- double perovskite Ca<sub>2</sub>FeReO<sub>6</sub>: DFT-r2SCAN maximum local moment m<sub>max</sub> 3.73 μ_B, spontaneous magnetization 0.31 T, spin polarization ratio at the Fermi energy (absolute value) 100 %, energy of the lowest non-ferromagnetic order relative to the ferromagnetic state 82 meV per magnetic atom; vs lab value: ordered moment 4.2 μB (monoclinic double perovskite, low-temperature phase 2, for Fe, 2 K, neutron powder diffraction), saturation moment per atom 0.24 μB (double perovskite)
- Y<sub>2</sub>Ge (10-10) (P-62m): DFT-r2SCAN (remark: on (10−10), next to Y) r2SCAN activation energy for dissociation of adsorbed N<sub>2</sub> 1.10 eV, r2SCAN energy of N<sub>2</sub> fragments coadsorbed on neighboring sites -5.63 eV, E<sub>TS</sub> for N<sub>2</sub> dissociation in r2SCAN -2.569 eV
- ZrGeSi (Cmcm), (131) surface: the study of adsorption in the RPA (on RPBE's orbitals and structures) energy of on-top CO relative to the most favourable alternative site in the random-phase approximation -0.27 eV
- Y<sub>7</sub>CdZr<sub>8</sub>N<sub>16</sub> (P-1): DFT-r2SCAN mass density 6.68 g/cm^3, energy above the convex hull of competing phases 56 meV/atom, cohesive energy of the solid 6.59 eV per atom, density of states at the Fermi level 0.24 per eV per atom
- TbCd<sub>3</sub> (P6<sub>3</sub>/mmc): DFT-r2SCAN mass density 8.89 g/cm^3, energy above the convex hull of competing phases -23 meV/atom, density of states at the Fermi level 0.46 per eV per atom
- CaIn2 (P63/mmc), (11-20) surface: r²SCAN+rVV10 γ<sub>surf</sub> 1.04 J/m^2
- Sc<sub>2</sub>Co<sub>3</sub>Be (R-3m): DFT-r2SCAN minimum anti-site pair energy 0.25 eV
- Li2Cd2O3 (C2/m): DFT-r2SCAN E<sub>form</sub> -1.52 eV per atom